Computed values

Pt2Te3 (R-3m) by r2SCAN+rVV10 -> volume 24.0 Å³/atom; vs lab value: volume 23.54 Å³/atom (diffraction)
alpha-CaF2, La–O defect pair (La_Ca–O_F) by PBE0 -> transition level above valence band (+1/0) 3.41 eV
Ca6RhPd (C2/m) by r2SCAN+rVV10 -> exfoliation energy 53.4 meV/Å², exfoliation energy 307 meV/atom, layer states at Fermi level 0.61 per eV per atom, layer work function 2.59 eV, layer thickness between outermost nuclei 3.66 Å
Tl3BS3 (P21/m), native S interstitial by HSE06 hybrid DFT -> transition level above valence band (0/-2) 1.19 eV, transition level below conduction band (0/-2) 0.57 eV
LuBa2O4(1 0 3) surface (I4/mmm), a half-occupied layer of O termination above Ba by r2SCAN meta-GGA -> work function 4.77 eV
Zn2HgS3 (Fdd2), native S interstitial, in the growth limit that most favours this defect by r2SCAN with HSE06 band edges -> formation energy with Fermi level at valence band top (charge +2) 0.87 eV, formation energy with Fermi level at valence band top (charge +1) 1.12 eV, formation energy with Fermi level at valence band top (charge 0) 1.71 eV, formation energy with Fermi level at valence band top (charge -2) 6.87 eV
PdMg6(0 0 1) surface (Cmcm), a half-occupied layer of Mg termination above 2 Mg by r2SCAN meta-GGA -> work function 3.74 eV
wurtzite ZnO (P63mc), Al on Zn's site next to a vacancy of Zn by HSE06 hybrid DFT -> transition level above valence band (+1/0) 0.38 eV, transition level below conduction band (+1/0) 2.15 eV, transition level above valence band (0/-1) 0.77 eV, transition level below conduction band (0/-1) 1.76 eV
Sc2SrS4 (Pnma), S-site Cl, Wyckoff 4c, x = 0.38, y = 0.25, z = 0.53 by r2SCAN with HSE06 band edges -> transition level above valence band (+1/0) 2.30 eV, transition level below conduction band (+1/0) 0.03 eV
CdSiAsP (Cc), As-site C by r2SCAN with HSE06 band edges -> transition level above valence band (0/-1) 0.02 eV, transition level below conduction band (0/-1) 1.79 eV
Hg2KF6 (C2/m) by r2SCAN+rVV10 -> exfoliation energy 26.0 meV/Å², exfoliation energy 91 meV/atom, layer states at Fermi level 0.24 per eV per atom, layer work function 7.20 eV, layer thickness between outermost nuclei 3.35 Å
BaIn2O4 (P21/m), interstitial In by HSE06 hybrid DFT -> transition level above valence band (+3/+1) 1.94 eV, transition level below conduction band (+3/+1) 1.76 eV
Ba0.743Sr0.257O2 (I4/mmm), randomly mixed alloy by HSE06 hybrid DFT -> calculated band gap with spin-orbit coupling 4.16 eV, calculated gap bowing -0.69 eV
AlCdAsSe (R3m), Al-site Mg by HSE06 hybrid DFT -> transition level above valence band (0/-1) 0.07 eV, transition level below conduction band (0/-1) 1.93 eV
MgZnPtO4 (Imma), (110) surface, ending in half a plane of Zn over 2 O by r2SCAN meta-GGA -> outer atoms move out from slab middle (Zn) -0.85 Å
Ti2Rh (I4/mmm), neutral Ti vacancy, Ti-rich by r2SCAN meta-GGA (remark: ends as Rh on Ti's site beside a vacancy of Rh) -> formation energy 2.86 eV